Task: estimate the PBEsol result for AuAg4 (I4/m) (remark: without LO-TO splitting).
Answer: ω_max(Γ) 159 1/cm

Task: estimate the PBEsol result for LuScSi2O7 (C2, #5).
Answer: Hill shear modulus 67.89 GPa, Young's modulus (Voigt–Reuss–Hill average) 178.1 GPa, highest Γ-point phonon frequency of the simulation cell 1087 1/cm, mixing enthalpy with respect to C2/m Sc2Si2O7 and C2/m Lu2Si2O7 0.720 meV per atom, Poisson's ratio νH in the Hill approximation 0.312 and polycrystalline P-wave velocity 7.123 km s⁻¹

Q: What does optPBE-vdW give for TaVAl (Imma, #74)?
A: The average volume per atom is 15.6 Å^3/atom.

Q: What does PBEsol give for TiRhCuGa (F-43m, #216) (same cell size and shape as TiRhCuSn)?
A: The electronic density of states near the Fermi level (within about 0.2 eV) is 0.864 states/eV per atom, the average band velocity magnitude at EF is 2.699 10⁵ m/s and the largest local magnetic moment (spin contribution) is 0.000 Bohr magnetons.

Q: What does PBEsol give for HfZrCSe (R3m, #160)?
A: The lowest optical-branch frequency at the BZ center (negative for an imaginary mode) is 151.5 1/cm.

Q: What does PET-OMat-S (machine-learned potential) give for MgPd3Ni2 (P-3m1, #164)?
A: The ΔEf is -0.21 eV per atom.

Q: What does r²SCAN+SOC give for SbRh3 (Pm-3m, #221)?
A: The electronic density of states near the Fermi level (within about 0.2 eV) is 0.467 states/eV per atom and the average band velocity magnitude at EF is 3.659 10⁵ m/s.

Task: estimate the MACE-MPA-0 (machine-learned potential) result for Ni3Pb (P63/mmc, #194).
Answer: lowest optical-branch frequency at the BZ center (negative for an imaginary mode) 64.67 1/cm

Q: What does PBEsol+D3 give for CdSb2 (P-3m1)?
A: The lowest optical-branch frequency at the BZ center (negative for an imaginary mode) is 95.21 1/cm.

Q: What does M06-SX give for ZrPt2S2Te4 (P3m1, #156) (at 1.5 GPa)?
A: The electronic density of states near the Fermi level (within about 0.2 eV) is 0.159 states/eV per atom.

Q: What does SevenNet-0 (machine-learned potential) give for TiMoS3Se (P3m1, #156) (remark: doubtful: it includes the strain energy of another functional's geometry)?
A: The ΔEf is -1.00 eV per atom.

Task: estimate the PBEsol result for Ba4MgAl (P4/mmm) (on the lattice of Ba4MgIn).
Answer: electronic density of states near the Fermi level (within about 0.2 eV) 0.903 states/eV per atom

Q: What does r²SCAN+rVV10 give for CaNaSCl (R3m, #160)?
A: The lowest optical-branch frequency at the BZ center (negative for an imaginary mode) is 104.7 1/cm.

Q: What does PET-MAD-S 1.6 (machine-learned potential) give for Cd2GeS4 (I-4, #82)?
A: The bulk elastic modulus is 37 GPa.

Task: estimate the RPA@r²SCAN result for ordered SrSe0.5Te0.5 (P4/mmm, #123).
Answer: E − E(R-3m) 16.84 meV per atom

Q: What does Stillinger-Weber (force field) give for ZnCdSSe (Cm, #8)?
A: The average volume per atom is 23.8 Å^3/atom.

Q: What does PBEsol give for Nb2Pt (I4/mcm, #140) (at 3 GPa)?
A: The average volume per atom is 17.1 Å^3/atom.

Task: estimate the PET-OMat-S (machine-learned potential) result for Ba2Au3Ga (Pmm2, #25) (remark: without LO-TO splitting).
Answer: ω_max(Γ) 159 1/cm

Q: What does SevenNet-0 (machine-learned potential) give for VWPt2 (Cmmm, #65)?
A: The average volume per atom is 15.0 Å^3/atom.

Q: What does HSE06+BSE give for LiNbO3-type ZnTiO3 (R3c)?
A: The lowest direct exciton binding energy is 0.615 eV, the energy of the lowest optically active exciton is 4.202 eV and the index of refraction n at a wavelength of 589 nm accounting for electron-hole attraction is 2.350.

Q: What does PBEsol give for SrMg2F6 (P-31m)?
A: The ΔEf is -3.69 eV per atom.

As measured, ZrO2 (P21/c) has a volume of 11.70 Å³/atom (diffraction).
Task: estimate the PBEsol result for rutile-type ZrO2 (P42/mnm, #136).
Answer: average volume per atom 12.7 Å^3/atom

Q: What does r2SCAN give for IrGe2 (P6/mmm, #191)?
A: The ΔEf is 0.69 eV per atom.

In experiments on ScCuO2 (R-3m), the volume is 12.75 Å³/atom (diffraction).
Q: What does vdW-DF3-opt1 give for delafossite ScCuO2 (R-3m, #166)?
A: The average volume per atom is 12.6 Å^3/atom.

Q: What does optB88-vdW give for Cs2CaH2F2 (I4/mmm) (at 1 GPa) (remark: without LO-TO splitting)?
A: The ω_max(Γ) is 1003 1/cm.

Q: What does rVV10 give for Bi3SbTe4Br4 (Cm, #8)?
A: The average volume per atom is 36.2 Å^3/atom.

Q: What does PET-OMAD-S (machine-learned potential) give for WNbGeSi3 (P4/mmm, #123)?
A: The C44 is 145.2 GPa, the Poisson's ratio νH in the Hill approximation is 0.207, the polycrystalline P-wave velocity is 6.490 km s⁻¹, the shear sound speed (polycrystalline) is 3.946 km s⁻¹ and the elastic Debye temperature θD is 535.5 K.

When unstrained SrO (Fm-3m) is measured, the refractive index is 1.87 (average index).
Q: What does HSE06+BSE give for rock-salt SrO (Fm-3m, #225) (+2.4% (110) biaxial strain, out-of-plane dimension fixed)?
A: The lowest direct exciton binding energy is 0.461 eV and the index of refraction n at a wavelength of 589 nm accounting for electron-hole attraction is 2.085.

In experiments on YTaO4 (C2/c), the highest zone-centre phonon is 825 cm⁻¹ (powder, Raman at room temperature).
Q: What does PBE0 give for M-YTaO4 (C2/c) (remark: without LO-TO splitting)?
A: The ω_max(Γ) is 832 1/cm.

Task: estimate the r²SCAN+D3(BJ)-ATM result for O (P42/mnm, #136) (at 1.5 GPa).
Answer: average volume per atom 14.8 Å^3/atom

Q: What does MS1 give for LaAlPAs (R3m, #160)?
A: The computed Eg (direct) is 1.741 eV.

Q: What does LDA give for GaB2As2Sb (I-4m2, #119)?
A: The lowest optical-branch frequency at the BZ center (negative for an imaginary mode) is 86.56 1/cm.